crystal, space group, functional, volume [Å³/atom], lab value
Fe7Al3, R-3m, r²SCAN+rVV10, 12.1, -
tetragonal Sc₄In₂O, "I4/mmm, No. 139", HSE06, 20.5, -
orthorhombic HoScOs, "Pnma, No. 62", r²SCAN, 21.3, -
fluorite-type cobalt disilicide, "Fm-3m, No. 225", r²SCAN, 12.5, volume 12.87 Å³/atom (diffraction)
TiO(SO4), Pnma, r²SCAN+rVV10, 13.6, "volume 12.95 Å³/atom (298 K, diffraction)"
rhombohedral SbSiTe₃, "R-3, No. 148", r²SCAN+rVV10, 32.4, -
orthorhombic Rh₃Te₂, "Cmcm, No. 63", r²SCAN, 18.0, volume 17.70 Å³/atom (diffraction)
orthorhombic Ba₃Sc₂F₁₂, "Immm, No. 71", r²SCAN, 17.3, -